When fluorite CdF2 is calculated with BEEF-vdW, the formation enthalpy is -2.31 eV per atom. In the lab, it shows a formation enthalpy of -698.7 kJ/mol (298 K).

We ran optB86b-vdW on Cs2HfF6 [P-3m1] (remark: without LO-TO splitting) and found that its highest Γ-point phonon frequency is 575 cm⁻¹.

We ran revPBE+D3 on dolomite CaMg(CO3)2 and found that its mean atomic volume is 10.8 Å³/atom. When it is measured, the volume is 10.69 Å³/atom (diffraction).

We ran optB86b-vdW on Th7Rh3 [P63mc] and found that its formation enthalpy is -0.56 eV per atom. Experimentally, it has a formation enthalpy of -757.3 kJ/mol (hexagonal, 298 K).

When CsGdZnTe3 [Cmcm] is calculated with HSEsol, the formation enthalpy is -1.27 eV per atom.

We ran revPBE+D3 on strontianite (SrCO3) [Pnma] and found that its isotropic shear modulus is 29.8 GPa, its isotropic modulus of elasticity E is 76.4 GPa, its ν (polycrystalline) is 0.279, its second-order elastic constant C11 is 69.4 GPa, its second-order elastic constant C12 is 28.4 GPa and its second-order elastic constant C13 is 38.7 GPa. When it is measured, the shear modulus is 32 GPa (strontianite (aragonite type), single crystal, 298 K, aggregate from single-crystal stiffnesses, Brillouin spectroscopy).

When CsMnBr3 [P63/mmc] is calculated with rev-vdW-DF2, the incompressibility is 17 GPa.

When RbCu2VS4 [Ama2] (at the r²SCAN equilibrium geometry) is calculated with HSE06, the computed bandgap is 2.15 eV. When it is measured, the band gap is 1.45 eV (optical measurement).